Crystal	Symmetry	Theory	Remark	Compression modulus [GPa]	experiment
PbSi8C	R3m	r2SCAN meta-GGA	-	86	-
Nb3Pd4Si4	Immm	r2SCAN meta-GGA	-	188	-
PtFeNi4	Pmmm	MACE-MPA-0 (machine-learned potential)	-	208	-
2H-NbSe2	P63/mmc	vdW-DF3-opt2	doubtful: a label or description may not fit the structure that was computed	47	bulk modulus = 41 GPa
Cs3MoO3F3	R3	PET-MAD-S 1.6+D3(BJ) (machine-learned potential)	-	34	-
LiCuIn2Se2S2	C2	PET-OMAD-S+D3(BJ) (machine-learned potential)	-	54	-
SnTiBr6	C2/m	PET-OMat-S+D3(BJ) (machine-learned potential)	-	18	-
Sr3PbO4	Pm-3m	PBEsol+U	-	97	-
MgIrNiGa	F-43m	PET-OMat-S (machine-learned potential)	-	151	-
Ta2Co3NiSi6	R3m	MACE-MPA-0 (machine-learned potential)	-	181	-
ScAlO3	P21/m	DFT (PBEsol)	-	154	ScAlO3 (Pnma): bulk modulus = 218 GPa (isothermal equation of state from diffraction to 5.2 GPa)
PuPt	R-3m	MACE-MPA-0 (machine-learned potential)	not the ground state	114	-
Hf3Zr3VBi2	P-62m	PET-OMat-S (machine-learned potential)	-	95	-
ScAgLiAl	F-43m	MACE-MPA-0 (machine-learned potential)	-	70	-
ZnInPSe	R3m	r2SCAN meta-GGA	-	66	-
Y2Co3RuGe4	P-4m2	PET-OMat-S (machine-learned potential)	-	124	-